{"compound": "Zr5Al2C3", "space_group": "R-3m", "method": "GGA-PBEsol", "lattice constant a [angstrom]": 3.301, "c-axis lattice parameter [angstrom]": 51.43, "ρ_calc [g/cm³]": 5.605, "average nearest-neighbor distance ⟨dNN⟩ [angstrom]": 2.423, "minimum distance from C to its nearest neighbors [angstrom]": 2.240, "d_max from C to its first coordination shell [angstrom]": 2.366}
{"compound": "Al1 As2 Ga4 In1 P4", "space_group": "Cm", "system": "under biaxial strain of -1% in the (100) plane", "method": "GGA-PBEsol", "d_max from Al to its first coordination shell [angstrom]": 2.436, "strain perpendicular to the (100) plane [%]": 0.513}
{"compound": "Cd1 O4 Zn3", "space_group": "Cm", "system": "under an applied pressure of 8 GPa", "method": "r²SCAN", "electron band mass [m_e]": 0.15}
{"compound": "La5 Sn3", "space_group": "P6₃/mcm", "system": "using the La₅Pb₃ cell parameters", "method": "revPBE", "average DOS within approximately ±0.4 eV of the Fermi level [states/eV per atom]": 1.099}
{"compound": "Ga1 In3 P4", "space_group": "Cm", "method": "GGA-PBEsol", "bulk modulus [GPa]": 70}
{"compound": "Ga1 Ni2 Ru1", "space_group": "Fm3̄m", "method": "vdW-DF", "lowest ω_opt(Γ) (< 0 if imaginary) [cm⁻¹]": 109.6}
{"compound": "Cr1 F10 K2 V1", "space_group": "Pmc2₁", "method": "r²SCAN", "highest spin moment of any atom [Bohr magnetons]": 2.050}
{"compound": "Hf2 S4 Se2 Zr1", "space_group": "P3m1", "method": "PET-OMat-S+D3(BJ) (machine-learned potential)", "lowest ω_opt(Γ) (< 0 if imaginary) [cm⁻¹]": 23.00}
{"compound": "Au1 In4", "space_group": "Ccce", "system": "+2% biaxial (010) strain at constant perpendicular cell length", "method": "vdW-DF2", "average DOS within approximately ±0.2 eV of the Fermi level [states/eV per atom]": 0.517, "average in-plane stress (tensile positive) [GPa]": 0.894}
{"compound": "O8 Ti3 Zr1", "space_group": "C222", "method": "GGA-PBE", "lattice constant a [angstrom]": 5.448, "unit-cell edge length b [angstrom]": 10.03, "c-axis lattice parameter [angstrom]": 5.456, "ρ_calc [g/cm³]": 4.042, "average nearest-neighbor distance ⟨dNN⟩ [angstrom]": 1.956, "minimum distance from Ti to its nearest neighbors [angstrom]": 1.926}
{"compound": "rhombohedral perovskite potassium niobate", "experiment": "KNbO3 (P4mm): volume = 12.98 Å³/atom (diffraction)", "method": "SCAN", "V/N [Å³ per atom]": 13}
{"compound": "La1 O14 Ta2 Y5", "space_group": "C2/m", "method": "mBJ", "hole effective mass (harmonic mean over directions) [m_e]": 2.250}